Crystal & Symmetry & System & experiment & Functional & Remark & Volume [Å³/atom] \\
\hline
intermetallic CoFe4Ni3 & C2 & - & - & MEAM (force field) & - & 11 \\
intermetallic CaIrAu & Imma & - & - & BLYP & - & 21 \\
intermetallic Ti3Fe2Pd & P4/mmm & - & - & EAM (force field) & - & 15 \\
intermetallic Ti8In & I4/mmm & - & - & PBEsol & - & 17 \\
intermetallic Fe5Ni2 & C2/m & - & - & PBEsol & - & 11 \\
zinc indium aluminum telluride (Zn3InAlTe6) & R3 & - & - & PBEsol & - & 30 \\
C6H6BFO2 & P2_1/c & -1% (010) biaxial strain & unstrained C6H6BFO2 (P21/c): volume 10.13 Å³/atom (294 K, diffraction) & r2SCAN+D3(BJ) & - & 9 \\
Cu2CdSiSe4 & Ama2 & - & - & r2SCAN & - & 23 \\
calcium rhodium germanide (CaRh3Ge2) & P6/mmm & - & - & MS1 & - & 17 \\
intermetallic Sc3Ru2Zn4 & C2/m & - & - & r2SCAN+SOC & - & 17 \\
Ce2CoIr3B4C2 & C222 & - & - & SevenNet-l3i5 (machine-learned potential) & - & 12 \\
BaSrPt2Ge6 & Amm2 & - & - & r2SCAN+SOC & - & 21 \\
Zr4Ag3Au5 & I4mm & - & - & EAM (force field) & doubtful: it relaxed to a cell whose proportions differ from the given one's by over 8% & 20 \\
Pd3Cu2In2 & C2/m & - & - & r2SCAN & - & 16 \\
intermetallic Gd2AgZn & P4/mmm & - & - & HSE06 & - & 24 \\
GaAl4PAs4 & Imm2 & - & - & GFN1-xTB (tight binding) & - & 22 \\
lanthanum iron aluminum oxide (La2FeAlO6) & C2/m & +3% (001) biaxial strain & - & r2SCAN & - & 12 \\
intermetallic CdTiGa2 & P4/mmm & - & - & optB88-vdW & - & 17 \\
manganese distannide & I4/mcm & +1.2% (110) biaxial strain & unstrained MnSn2 (I4/mcm): volume 20.13 Å³/atom (diffraction) & PBEsol & - & 19 \\
lanthanum nickel copper silicide (La2NiCuSi4) & Amm2 & +1.2% (001) biaxial strain & - & MACE-MPA-0 (machine-learned potential) & - & 19 \\
TaRuP & Pnma & - & - & PBEsol & - & 14 \\
intermetallic RuPt4Zn & P4/mmm & - & - & HSE06 & - & 15 \\
cobalt chromium gallium oxide (Co2CrGaO6) & R3 & - & - & PBEsol & - & 9 \\
hexagonal lithium peroxide & - & -4.5% (10-10) biaxial strain & unstrained LiO (P63/mmc): volume 8.37 Å³/atom (diffraction) & HSE06 & - & 7 \\